| crystal | symmetry | system | functional | remark | highest Γ-point phonon frequency [cm⁻¹] | expt. |
|---|---|---|---|---|---|---|
| hexagonal-diamond Ge | P63/mmc | +1.5% biaxial strain in the (0001) plane, other dimensions held | DFT (PBE) | doubtful; without LO-TO splitting | 274 | unstrained Ge (4-layer polytype, P63/mmc): highest zone-centre phonon = 299 cm⁻¹ (powder, Raman) |
| rock-salt gadolinium(III) nitride | - | - | DFT (PBE) | without LO-TO splitting | 127 | - |
| CsPbBr2I | P4/mmm, #123 | -1.6% uniaxial strain along [110] | DFT (PBEsol) | without LO-TO splitting | 93 | - |
| GeZrO4 | P4/nbm, #125 | - | MACE-MPA-0 (machine-learned potential) | without LO-TO splitting | 733 | GeZrO4 (I41/a): highest zone-centre phonon = 802 cm⁻¹ (powder, Raman spectroscopy) |
| MoW2Se6 | - | sheet | PET-OMAD-S (machine-learned potential) | without LO-TO splitting | 336 | - |
| germanium oxide | C222_1, #20 | - | DFT (PBEsol) | without LO-TO splitting | 1031 | GeO2 (rutile-type, P42/mnm): highest zone-centre phonon = 873 cm⁻¹ (300 K, micro-Raman spectroscopy) |
| Pb2In2O5 | Ima2 | - | PBE+D3 | without LO-TO splitting | 595 | - |
| tetragonal perovskite barium titanium oxide | - | at 5 GPa | PET-OMat-S (machine-learned potential) | without LO-TO splitting | 527 | BaTiO3 (P4mm) at ambient pressure: highest zone-centre phonon = 515 cm⁻¹ (single crystal, Raman) |
| CoPdGeSi | Pmn2_1, #31 | - | MACE-MPA-0 (machine-learned potential) | without LO-TO splitting | 364 | - |
| indium(II) telluride | Fm-3m, #225 | -1% uniaxial strain along [001] | PET-OMat-S (machine-learned potential) | without LO-TO splitting | 80 | - |
| MoZrSe4 | P-6m2, #187 | +2% biaxial strain in the (0001) plane | GFN1-xTB (tight binding) | doubtful: it relaxed to a cell whose proportions differ from the given one's by over 8%; without LO-TO splitting | 259 | - |
| Hg5S4Se | R3m | - | PET-MAD-S 1.6 (machine-learned potential) | without LO-TO splitting | 271 | - |
| TaRhCo2 | P4/mmm, #123 | -0.75% biaxial strain in the (100) plane | DFT (PBE) | without LO-TO splitting | 253 | - |
| gallium monosulfide | R-3m, #166 | +2.4% biaxial strain in the (0001) plane, other dimensions held | SevenNet-0+D3(BJ) (machine-learned potential) | without LO-TO splitting | 321 | GaS (3R rhombohedral R-3m): highest zone-centre phonon = 362 cm⁻¹ (film, Raman) |
| BiSbSe2Te | - | atomically thin sheet, +3% biaxial strain in its plane | DFT (PBEsol) | without LO-TO splitting | 173 | - |
| RuGe | Pm-3m, #221 | on the lattice of RuSi | PET-OMAD-S (machine-learned potential) | without LO-TO splitting | 225 | - |
| Pb2ZrTiO6 | Fm-3m | - | MACE-MPA-0 (machine-learned potential) | without LO-TO splitting | 780 | - |
| TiSiC2 | R3m, #160 | - | DFT (PBE) | without LO-TO splitting | 739 | - |
| AlB2-type titanium diboride | P6/mmm, #191 | +1.12% shear strain between [0001] and [1-100] | DFT (PBEsol) | without LO-TO splitting | 899 | - |
| ordered Ca0.5Ba0.5SnO3 | P4/mmm, #123 | - | DFT (PBE) | without LO-TO splitting | 758 | - |
| tetragonal silicon(IV) sulfide | - | - | DFT-LDA | without LO-TO splitting | 546 | SiS2 (bulk chain structure of edge-sharing tetrahedra, Ibam): highest zone-centre phonon = 630 cm⁻¹ (Raman) |
| ordered GaP0.25As0.75 | Amm2, #38 | on the lattice of In4PAs3 | PET-OMat-S (machine-learned potential) | without LO-TO splitting | 239 | - |
| zinc-blende copper monobromide | - | - | DFT (PBE) | without LO-TO splitting | 119 | highest zone-centre phonon = 138 cm⁻¹ (single crystal, 80 K, Raman) |
| cubic CaTiO3 | Pm-3m | at 1.5 GPa | DFT (PBEsol) | without LO-TO splitting | 600 | - |